{"compound": "rock-salt LiBr", "space_group": "Fm-3m", "method": "HSE", "remark": "without LO-TO splitting", "highest Γ-point phonon frequency [cm^-1]": 143, "lab value": "LiBr (Fm-3m): highest zone-centre phonon = 171 cm⁻¹ (film, 295 K, far-infrared transmission minimum)"}
{"compound": "monoclinic AlCl3", "space_group": "#12", "method": "GGA-PBE", "V/N [A^3/atom]": 26.8, "lab value": "volume = 22.09 Å³/atom (diffraction)"}
{"compound": "rhombohedral N4Th3", "space_group": "#166", "method": "HSEsol", "calculated lowest direct bandgap [eV]": 2.74}
{"compound": "chalcopyrite AgFeSe2", "space_group": "#122", "method": "GGA-PBEsol", "lattice parameter a [Å]": 5.785, "lattice parameter c [Å]": 10.796}
{"compound": "Heusler AlCo2Ti", "space_group": "#225", "method": "PET-OMATPES (a learned potential that was trained on r²SCAN), at its own relaxed structure and not DFT's", "V/N [A^3/atom]": 12.2}
{"compound": "monoclinic As2Zn", "method": "AM05", "lattice parameter a [Å]": 9.225, "lattice parameter b [Å]": 7.681, "lattice parameter c [Å]": 8.021, "angle between the a and c axes [deg]": 102.57, "lab value": "a = 9.287, b = 7.691, c = 8.01 Å (X-ray diffraction, on the paper's own axes)"}
{"compound": "monoclinic CdP4", "space_group": "#14", "system": "r²SCAN-relaxed geometry", "method": "G0W0 from r²SCAN", "calculated energy band gap [eV]": 1.11, "lab value": "band gap = 1.0 eV (monoclinic)"}
{"compound": "dwornikite (NiSO4·H2O)", "method": "PBE0", "remark": "in its own antiferromagnetic order", "net magnetization [μB/atom]": 0.00}